{"formula": "stannite-type Cu2HgGeS4", "case": "ε_biax = -2% in the (100) plane", "xc": "hybrid DFT (HSE06)", "volume [Å³ per atom]": 19.9, "experimental value": "unstrained Cu2HgGeS4 (I-42m): volume = 19.84 Å³/atom (diffraction)"}
{"formula": "orthorhombic NiGa2O4", "sg": "Imma", "xc": "hybrid DFT (HSE06)", "largest spin moment on one atom [μB]": 1.698, "median energy of the optical transitions [eV]": 10.99}
{"formula": "monoclinic C6F4Br2", "sg": "P2_1/c", "xc": "r2SCAN+D3(BJ)-ATM", "calculated smallest direct gap [eV]": 3.521}
{"formula": "monoclinic C10H6O6", "sg": "C2/c", "case": "at a pressure of 6 GPa", "xc": "rVV10", "lowest optical phonon at the zone centre (negative if imaginary) [cm⁻¹]": 78.83}
{"formula": "orthorhombic SnPSe", "sg": "Immm", "xc": "DFT (PBEsol)", "volume [Å³ per atom]": 24.1}
{"formula": "trigonal Ta2Sn3Te10", "sg": "P-3m1", "case": "ε_biax = +2% in the (0001) plane", "xc": "r2SCAN+D3(BJ)", "volume [Å³ per atom]": 31.2}
{"formula": "monoclinic Cu2P2O7", "sg": "P2_1/c", "xc": "DFT (PBEsol)", "net moment [μB per atom]": 0.18}
{"formula": "tetragonal XeF2", "sg": "I4/mmm", "case": "at a pressure of 2 GPa", "xc": "r2SCAN+D3(BJ)", "calculated band gap [eV]": 2.90}
{"formula": "HfTiS3Se", "sg": "Cm", "case": "+1.8% shear strain between [001] and [010]", "xc": "evGW@r2SCAN", "calculated smallest direct gap [eV]": 1.399}
{"formula": "SrNiGe2", "sg": "Cmcm", "case": "+2.4% biaxial strain in the (010) plane", "xc": "PET-OMat-S (machine-learned potential)", "energy relative to the unstrained cell [meV/atom]": 7.538, "mean in-plane stress, positive in tension [GPa]": 2.259}
{"formula": "hexagonal InCuSc2O4", "sg": "P-6m2", "xc": "DFT (r2SCAN)", "volume [Å³ per atom]": 13.6}
{"formula": "monoclinic Sn3STe2", "sg": "Cm", "xc": "HISS", "remark": "doubtful", "hole mass (harmonic mean over directions) [m_e]": 0.112}
{"formula": "orthorhombic CClN", "sg": "Pmmn", "xc": "PBEsol+D3(BJ)", "volume [Å³ per atom]": 19.1, "experimental value": "volume = 21.63 Å³/atom (diffraction)"}
{"formula": "Heusler TiCo2Al", "case": "+2% uniaxial deformation along [001]", "xc": "DFT (r2SCAN)", "density of states within about 0.2 eV of the Fermi level [states/eV per atom]": 0.300, "mean Fermi velocity [10⁵ m/s]": 4.289, "spin polarisation near the Fermi level [%]": 98.57, "largest spin moment on one atom [μB]": 0.825, "energy relative to the unstrained cell [meV/atom]": 3.442, "uniaxial stress, positive in tension [GPa]": 4.470, "experimental value": "unstrained TiCo2Al (Fm-3m): ordered moment = 0.35 μB (for Co)"}
{"formula": "trigonal Pb4Zn2Se5Te", "sg": "P3m1", "case": "same cell size and shape as Cd4Zn2Se5Te", "xc": "hybrid DFT (HSE06)", "calculated band gap [eV]": 0.44}
{"formula": "cubic SnTe2", "sg": "Pa-3", "xc": "DFT (PBEsol)", "volume [Å³ per atom]": 34.8}
{"formula": "VRh3", "sg": "Pm-3m", "case": "+0.8% biaxial strain in the (111) plane", "xc": "CHGNet 0.3.0 (machine-learned potential)", "volume [Å³ per atom]": 14.0, "experimental value": "unstrained VRh3 (Pm-3m): volume = 13.66 Å³/atom (diffraction)"}
{"formula": "orthorhombic Zr2Ag", "sg": "Cmmm", "xc": "DFT (LDA)", "density of states within about 0.2 eV of the Fermi level [states/eV per atom]": 1.468}
{"formula": "triclinic C6H6In2Cl2Se4", "sg": "P-1", "case": "at a pressure of 1 GPa", "xc": "r2SCAN+D4", "volume [Å³ per atom]": 16.7}
{"formula": "BaBiO3", "sg": "P-1", "xc": "MACE-MPA-0 (machine-learned potential)", "volume [Å³ per atom]": 17.2, "experimental value": "BaBiO3 (C2/m): volume = 16.51 Å³/atom (diffraction)"}
{"formula": "tetragonal MgMnCu4Al2", "sg": "P4/mmm", "xc": "DFT (PBEsol)", "remark": "not the ground state", "volume [Å³ per atom]": 13.1}
{"formula": "AlB2-type CrB2", "case": "ε_biax = +1% in the (0001) plane", "xc": "hybrid DFT (HSE06)", "remark": "doubtful", "energy relative to the unstrained cell [meV/atom]": 3.531, "mean in-plane stress, positive in tension [GPa]": 6.973}
{"formula": "trigonal W2RuPt2Si4", "sg": "P3m1", "xc": "DFT (r2SCAN)", "elastic constant C33 [GPa]": 290.8, "elastic constant C44 [GPa]": 20.72, "Poisson's ratio (Hill average)": 0.408, "longitudinal speed of sound in a polycrystal [km/s]": 4.773, "transverse speed of sound in a polycrystal [km/s]": 1.882, "elastic Debye temperature [K]": 249.7}
{"formula": "triclinic MgAs4S8", "sg": "P-1", "xc": "SevenNet-0 (machine-learned potential)", "remark": "doubtful: it includes the strain energy of another functional's geometry", "energy of formation [eV per atom]": -0.17}
{"formula": "tetragonal Gd2CuO4", "sg": "I4/mmm", "case": "-2.4% [100] uniaxial strain, lateral dimensions fixed", "xc": "DFT (PBEsol)", "net moment [μB per atom]": 2.00}
{"formula": "Ba3MnO4", "sg": "R-3c", "xc": "DFT (PBEsol)", "volume [Å³ per atom]": 18.2}
{"formula": "Sc5Bi4Se", "sg": "I4/mmm", "xc": "SevenNet-0 (machine-learned potential)", "bulk modulus [GPa]": 61}
{"formula": "monoclinic BaPbHgO2I2", "sg": "Cm", "xc": "vdW-DF-C09", "volume [Å³ per atom]": 26.6}
{"formula": "tetragonal PdAgGa2", "sg": "P4/mmm", "case": "same cell size and shape as PdCuGa2", "xc": "DFT (PBEsol)", "calculated band gap [eV]": 0.00}
{"formula": "tetragonal Zr4PdNi", "sg": "I422", "xc": "HSE12", "remark": "without LO-TO splitting", "top optical phonon [cm⁻¹]": 220}
{"formula": "monoclinic Sn3C4", "sg": "C2/m", "xc": "TPSS", "remark": "doubtful: it includes the strain energy of another functional's geometry", "energy of formation [eV per atom]": 0.91}
{"formula": "rhombohedral NaCl3", "sg": "R-3m", "case": "+1% [1-100] uniaxial strain, lateral dimensions fixed", "xc": "DSH", "calculated smallest direct gap [eV]": 5.558}